Simulation summary

Crystal	Space group	Case	observed	Functional	Longitudinal acoustic velocity (polycrystalline average) [km s⁻¹]	Transverse acoustic velocity v$_T$ in polycrystalline form [km s⁻¹]	Debye temperature from elastic constants [K]
cubic perovskite SrFeO$_3$	Pm$\bar{3}$m, cubic	-	-	PET-OMat-S (machine-learned potential)	6.711	3.982	575.2
PtSi	P6$_3$mc, hexagonal	-	-	DFT (PBE)	3.466	1.010	127.3
GeHfO$_4$	F$\bar{4}$3m, cubic	-	-	MACE-MPA-0 (machine-learned potential)	5.823	2.235	256.2
Hg$_2$Re$_2$O$_7$	Fd$\bar{3}$m, cubic	-	-	PET-OMat-S (machine-learned potential)	5.280	2.862	403.2
δ-YH2	Fm-3m	-	Debye temperature 537 K	PET-MAD-S 1.6 (machine-learned potential)	5.607	3.329	481.9
rock-salt YS	Fm-3m	-	longitudinal speed of sound 5.79 km/s (from the elastic constants, on a single crystal), transverse speed of sound 3.181 km/s (single crystal, isotropic average of ultrasonic single-crystal elastic constants), Debye temperature 387 K (NaCl structure, from elastic constants, from measured elastic constants)	PET-MAD-S 1.6 (machine-learned potential)	5.604	2.966	356.8
LuYOsCu	F$\bar{4}$3m, cubic	-	-	PET-MAD-S 1.6 (machine-learned potential)	3.727	1.833	228.4
CoSb$_3$	Im$\bar{3}$, cubic	-	longitudinal speed of sound 4.59 km/s, transverse speed of sound 2.8 km/s (skutterudite, 298 K, 95% dense), Debye temperature 307 K (skutterudite)	DFT (PBE)	4.667	2.789	320.2
GeSe	P6$_3$/mmc, hexagonal	-	-	DFT (LDA)	4.400	2.469	294.3
CoZnAl	F-43m	-	-	MACE-MPA-0 (machine-learned potential)	5.032	2.069	282.4
VRu	Pm$\bar{3}$m, cubic	in the VFe lattice	-	PET-OMat-S (machine-learned potential)	7.472	3.402	499.9
CuCoAl$_2$	Fm$\bar{3}$m, cubic	-	-	PET-OMat-S (machine-learned potential)	6.194	3.221	463.6
CsCl-type CsI	-	-	longitudinal speed of sound 2.225 km/s (CsCl type, 286 K, Hill average of single-crystal elastic constants, ultrasonic pulse), transverse speed of sound 1.276 km/s (CsCl type, 286 K, Hill average of single-crystal elastic constants, ultrasonic pulse), Debye temperature 126 K (CsCl structure, 298 K, from elastic constants)	SevenNet-0 (machine-learned potential)	1.917	1.004	89.65
L12 TiPt$_3$	-	in the VPt$_3$ lattice	-	MACE-MPA-0 (machine-learned potential)	4.983	2.631	354.2
ThC	Fm$\bar{3}$m, cubic	in the ThN lattice	unstrained ThC (Fm-3m): Debye temperature 262 K (calorimetric, heat capacity)	MACE-MPA-0 (machine-learned potential)	4.889	2.340	302.1
LuAuSn	F-43m	-	-	DFT (r2SCAN)	3.759	2.068	238.0
IrAl	Pm$\bar{3}$m, cubic	in the NiAl lattice	-	CHGNet 0.3.0 (machine-learned potential)	6.551	2.916	427.6
TiOsTe	F$\bar{4}$3m, cubic	-	-	MACE-MPA-0 (machine-learned potential)	4.944	2.226	278.4
SnOS	P2$_1$3, cubic	-	-	MACE-MPA-0 (machine-learned potential)	4.201	1.342	180.7
auricupride (AuCu$_3$)	-	in the PdCu$_3$ lattice	unstrained AuCu3 (ordered L1_2, Pm-3m): Debye temperature 285 K (calorimetric)	EAM (force field)	3.411	1.602	230.3
CuCo$_5$Te$_8$	F$\bar{4}$3m, cubic	-	-	PET-OMat-S (machine-learned potential)	3.831	1.950	233.8
Cs$_2$TaCl$_6$	Fm$\bar{3}$m, cubic	-	-	SevenNet-l3i5 (machine-learned potential)	1.886	0.895	92.80
CdS	F$\bar{4}$3m, cubic	in the CdSe lattice	unstrained CdS (wurtzite, P63mc): longitudinal speed of sound 4.24 km/s, transverse speed of sound 1.84 km/s, Debye temperature 220 K	Stillinger-Weber (force field)	4.623	2.883	312.7
Zr$_3$N$_4$	Fd$\bar{3}$m, cubic	-	-	PET-MAD-S 1.6+D3(BJ) (machine-learned potential)	7.754	4.082	571.6
half-Heusler ScNiSb	F$\bar{4}$3m, cubic	-	-	PET-OMAD-S (machine-learned potential)	5.311	3.039	381.3
SnS	Fm-3m	on the lattice of PbS	unstrained SnS (Pnma): longitudinal speed of sound 3715 m/s (ultrasonic pulse echo), transverse speed of sound 1701 m/s, or 1.701 km/s (ultrasonic pulse echo); unstrained SnS (phase not stated): Debye temperature 270 K (80 K)	DFT (LDA)	4.219	2.508	283.4
BC8 Ge	-	-	Ge (Fd-3m): longitudinal speed of sound 5400 m/s, Debye temperature 374 K (compiled low-temperature limit); Ge (cubic, Fd-3m): transverse speed of sound 3.207 km/s (0 K)	DFT (PBEsol)	4.530	2.598	311.6
c-BN	-	-	longitudinal speed of sound 16420 m/s (zincblende, orientational average, from measured elastic moduli), transverse speed of sound 10780 m/s (zinc blende, average calculated from measured elastic moduli), Debye temperature 1730 K (cubic, zinc blende)	DFT (LDA)	16.15	10.63	1935
LaIn$_3$	Pm$\bar{3}$m, cubic	-	Debye temperature 194 K (calorimetric, specific heat at 1.5-4.2 K)	PET-OMAD-S (machine-learned potential)	3.499	1.881	211.2
RuGe	Pm-3m	-	-	PET-OMat-S (machine-learned potential)	5.298	2.542	353.2
rock-salt LaN	Fm-3m	-	Debye temperature 300 K (B1, calorimetric, computed per mole of metal atoms, not per mole of all atoms, low-temperature specific heat)	PET-MAD-S 1.6 (machine-learned potential)	5.795	3.283	415.3
CsCl-type YIr	-	-	-	SevenNet-0 (machine-learned potential)	3.788	1.615	199.2